Simulation summary

formula & symmetry & system & functional & computed E_gap [eV] & experiment \\
\hline
Ba2AgLiTe2F2 & P-4m2 & - & evGW@r2SCAN & 3.70 & - \\
Mg8SeTe7 & Fmm2 & -0.75% biaxial strain in the (100) plane & HSE06 hybrid DFT & 3.17 & - \\
wolframite-type MgWO4 & - & -0.75% uniaxial strain parallel to [100] & PBE0@PBE & 5.85 & unstrained MgWO4 (P2/c): band gap = 4.95 eV (77 K, excitation threshold of thermally stimulated luminescence) \\
Fe2AgSe2 & I4/mmm & at the lattice parameters of Fe2TlSe2 & HSE06 hybrid DFT & 0.00 & - \\